DFT (PBEsol) run on BP, (110) film, about 10 Å thick, with As for the outermost P finished: EA = 4.80 eV
rigid-ion Morse (force field) run on magnesium cobalt oxide MgCoO2 (Pmn2_1), (100) face, film 8.2 angstroms in thickness (remark: not the ground state) finished: E_surf = 1.24 J/m^2
HSE06 hybrid DFT run on alpha-MgH2 (P42/mnm), (100) surface, 15.6 Å film finished: calculated energy band gap = 4.33 eV
DFT-LDA run on ordered Sn0.5Ge0.5Se (Pmc2_1) finished: average electron effective mass = 0.23 mₑ
HSE06 hybrid DFT run on hexagonal LaCl3 (0001), film 6.6 angstroms in thickness finished: ionisation energy = 7.81 eV
DFT (PBEsol) run on Ga2ScAlO6 (R3) finished: calculated energy band gap = 3.92 eV
LAK run on ordered W0.5Mo0.5O3 (P4cc), Ta-on-W substitution, 1 out of 4 (remark: doubtful: it includes the strain energy of another functional's geometry) finished: substitutional energy = -0.53 eV
DFT-LDA run on intermetallic CoFe (110) (Pm-3m), film 3.9 angstroms in thickness finished: DOS within ~0.2 eV of EF = 0.847 states/eV per atom, DOS spin polarization near EF = -38.06 %, largest atomic spin magnetic moment = 2.647 μ_B
MACE-MPA-0 (machine-learned potential) run on Zr3Ge3N8 (R-3m), C-on-N substitution (next to 3 Ge and 1 Zr), 1 out of 16 finished: substitutional energy = 2.10 eV
LAK run on Al3In3P3SbAs2 (P31m) finished: average electron effective mass = 0.18 mₑ
PBE0@PBE run on potassium sodium telluride KNaTe (Pnma), (001) face, film 14.1 angstroms in thickness finished: calculated energy band gap = 3.19 eV
r2SCAN meta-GGA run on B2 CoAl (Pm-3m) finished: bulk modulus B0 = 199 GPa [expt.: bulk modulus = 162 GPa]